Crystal & Symmetry & System & measured & Functional & Result \\
\hline
ThBe2C2 & Fddd & - & - & GGA-PBE & rigidity modulus 81 GPa; elastic modulus (E) 209 GPa \\
trigonal Cs$_{8}$Fe$_{2}$O$_{3}$Se$_{4}$ & #164 & - & - & r2SCAN+rVV10 & average volume per atom 33.3 A^3/atom \\
rock-salt AgCl & #225 & - & smallest direct gap 5.1 eV (roughly, at an unstated temperature, from the absorption edge) & HSE06 & theoretical smallest direct band-gap energy E$_{g}$,dir 4.61 eV \\
orthorhombic BeP$_{2}$O$_{6}$ & #43 & - & - & DD-r2SCANH & theoretical bandgap energy 11.40 eV \\
CsRbPtAs2 & Cmcm & - & - & TASK & theoretical bandgap energy 1.29 eV \\
ScMn2Co3 & R3m & - & - & r²SCAN & volumetric mass density 6.77 g/cm^3; energy of cohesion 4.32 eV/atom; Fermi-level density of states 0.29 per eV per atom \\
monoclinic Lu$_{2}$MgTiO$_{6}$ & #14 & gap: HSE06 & - & the Bethe-Salpeter equation (on r2SCAN's bands) & E$_{b}$^BSE (lowest singlet exciton) 1.068 eV; energy offset ΔE of the lowest optically bright exciton from the lowest singlet state 0.000 meV; total oscillator strength f$_{tot}$ of the first bright exciton 0.26 per nm³; polarization-maximized oscillator strength of the lowest bright excitonic transition 0.8 per nm³; exciton singlet–triplet splitting 201.3 meV \\
CuCdCl4·4H2O & P-1 & - & - & r2SCAN+rVV10 & heat of formation -1.10 eV/atom \\
hexagonal KCd(CO$_{3}$)F & #188 & - & - & r²SCAN & volumetric mass density 3.78 g/cm^3; decomposition energy (negative if stable) -23 meV per atom; energy of cohesion 4.64 eV/atom \\
orthorhombic KAg$_{2}$BS$_{3}$ & #44 & - & - & r2SCAN+rVV10 & heat of formation -0.58 eV/atom \\
LuIr2Si2 & P4/nmm & - & - & r²SCAN & bulk elastic modulus 200 GPa \\
tetragonal ScFe$_{2}$Ge$_{2}$ & #139 & - & - & GGA-PBE & maximum on-site magnetic moment 1.52 Bohr magnetons; saturation magnetic polarisation J$_{s}$ 0.00 T; absolute value of the spin polarization at E$_{F}$ 0.0 %; energetic preference for ferromagnetism over the lowest-lying alternative ordering -24 meV per magnetic atom \\
orthorhombic LaSbSe & #62 & - & - & vdW-DF3-opt2 & net magnetic moment μ 0.00 μB/atom \\
Ti3Fe4P8 & P-3m1 & - & - & r2SCAN+rVV10 & average volume per atom 14.7 A^3/atom \\
rhombohedral Hf$_{3}$Sn$_{2}$S$_{8}$ & #166 & - & - & GGA-PBE & net magnetic moment μ 0.00 μB/atom \\
tetragonal Ba$_{2}$CuSnO$_{5}$ & #123 & - & - & r2SCAN+rVV10 & heat of formation -2.23 eV/atom \\
Pa3Os2RhP3 & P3m1 & wavelength: 633, thickness: 10 & - & r²SCAN & CIELAB chroma 3; fraction of incident solar radiation absorbed by a flat surface 44 %; visible light transmittance of a 10 nm thick film 18 %; spectral width of the hyperbolic region 0.09 eV \\
orthorhombic CNCl & #59 & - & - & r2SCAN+D4 & volumetric mass density 1.72 g/cm^3 \\
GdPt2Au2 & Cmmm & - & - & r²SCAN & heat of formation -0.73 eV/atom \\
3C-SiC & #216 & - & cohesive energy 6.37 eV per atom (zincblende) & diffusion Monte Carlo on cohesion (with LDA's fixed nodes) & E$_{coh}$ (DMC) 6.45 eV/atom \\
rhombohedral Sc$_{2}$Al$_{2}$CO$_{4}$ & #160 & - & - & r2SCAN+rVV10 & volumetric mass density 3.73 g/cm^3; decomposition energy (negative if stable) 49 meV per atom; energy of cohesion 6.74 eV/atom \\
orthorhombic RbCaCl$_{3}$ & #62 & - & - & r²SCAN & volumetric mass density 2.56 g/cm^3; decomposition energy (negative if stable) -25 meV per atom; energy of cohesion 3.93 eV/atom \\
FeSn2F7 & Cmcm & - & - & r2SCAN+U+rVV10 & volumetric mass density 4.19 g/cm^3; decomposition energy (negative if stable) 113 meV per atom \\
hexagonal La$_{3}$HfBi$_{5}$ & #193 & - & - & r2SCAN+rVV10 & heat of formation -0.99 eV/atom \\